Calculations on Mg2AsP7 in P1 (-1% uniaxial strain along [001]) with TPSS yield a calculated smallest direct gap of 0.665 eV.
With HSE06+D3, we obtain for C14H24Ge2 in C2/m a calculated smallest direct gap of 5.815 eV and a hole effective mass (harmonic mean over directions) of 2.798 m₀.
With LDA, we obtain for Al2B4PAs5 in Cm a calculated smallest direct gap of 0.757 eV.
With DSH, we obtain for MgAl2O4 spinel in Fd-3m a calculated smallest direct gap of 9.041 eV and a median optical transition energy of 16.86 eV.
With rev-vdW-DF2, we obtain for rhombohedral HfSe₂ in No. 166 a calculated smallest direct gap of 1.360 eV. In the lab, HfSe2 (1T, P-3m1) shows a smallest direct gap of 2.02 eV (reflectivity).
Calculations on rhombohedral ZrS₂ in No. 166 with r2SCAN+rVV10 yield a calculated smallest direct gap of 1.846 eV.
With optB86b-vdW, we obtain for Ba3SrGe2O6 in P-3m1 a calculated smallest direct gap of 2.395 eV.
Calculations on coesite (SiO₂) (-1.6% strain applied along the [001] axis) with mBJ (remark: doubtful: a label or description may not fit the structure that was computed) yield a calculated smallest direct gap of 8.253 eV. As measured, unstrained SiO2 (P42/mnm) has an optical gap of 8.75 eV (single crystal, 290 K, optical absorption threshold).
With r2SCAN, we obtain for MgP2O6 in P-31m a calculated smallest direct gap of 7.333 eV.
Calculations on rhombohedral MgCd₃S₂Se₂ in No. 160 (+2% biaxial strain parallel to (0001)) with HSE06 yield a calculated smallest direct gap of 1.268 eV, an energy relative to the unstrained structure of 6.234 meV atom⁻¹ and an average in-plane stress (tensile positive) of 2.508 GPa.
Calculations on tetragonal MoWO₆ in No. 99 (-1.6% strain applied along the [110] axis) with HSE06@PBE yield a calculated smallest direct gap of 1.481 eV.
With HSE06, we obtain for orthorhombic Al₅N₃PAs in No. 44 (+0.5% biaxial strain parallel to (010)) a calculated smallest direct gap of 0.911 eV.